PET-OMat-S (machine-learned potential) run on AlMnLa2O6 in #123 finished: softest optical mode frequency at q = 0 (negative if unstable) = 58.25 cm⁻¹
LDA run on GeSSe, sheet finished: average two-dimensional elastic modulus E_2D = 46.04 N/m
GGA-PBEsol run on hexagonal-diamond Ge in P63/mmc, +1.2% biaxial strain in the (0001) plane (remark: without LO-TO splitting) finished: top zone-centre optical mode = 285 cm⁻¹ [expt.: unstrained Ge (4-layer polytype, P63/mmc): highest zone-centre phonon 299 cm⁻¹ (powder, Raman)]
GGA-PBE run on PtCoSi2 in #4, (001) plane strained biaxially by -3% finished: electronic density of states near the Fermi level (within about 0.2 eV) = 0.404 states/eV per atom, strain energy = 8.327 meV per atom, avg. in-plane stress (+ = tension) = -1.991 GPa
rVV10 run on CuH4VO4 in #2 finished: formation energy = -1.2 eV/atom
GGA-PBEsol run on ordered In0.625Al0.375N in #12, (010) plane strained biaxially by +1% finished: electron band mass = 0.15 m0
rVV10 run on GaB3N2P2 in #25, pressurized to 2 GPa finished: a-axis lattice constant = 3.069 Å, lattice parameter b = 6.465 Å, lattice constant c = 5.360 Å, ρ = 2.999 g/cm³, avg. NN distance r_NN = 1.615 Å, minimum first-shell coordination distance d_min of P = 1.798 Å
TPSS run on ReNbS2Se2 in #187, pressurized to 6 GPa (remark: doubtful) finished: DOS at E_F = 0.580 states/eV per atom
MACE-MPA-0 (machine-learned potential) run on Y3GeN3O2 in Fmm2 finished: V/N = 13 Å^3/atom
PBEsol+D3(BJ) run on Al3InPAs3 in #8 finished: calculated lowest direct bandgap = 1.423 eV
GGA-PBE run on CuCr2O4 in Fd-3m finished: V/N = 10 Å^3/atom [expt.: CuCr2O4 (I41/amd): volume 10.10 Å³/atom (293 K, diffraction)]
LDA run on GaBP2 in #115 finished: c44 = 100.8 GPa